C20H14N2O2 (P-1): calculated and measured properties

Volume: calculated: rVV10 9.175 Å³/atom; SevenNet-l3i5+D3(BJ) (machine-learned potential) 8.861 Å³/atom; r²SCAN+rVV10 9.25 Å³/atom | measured: 9.74 Å³/atom (293 K, diffraction)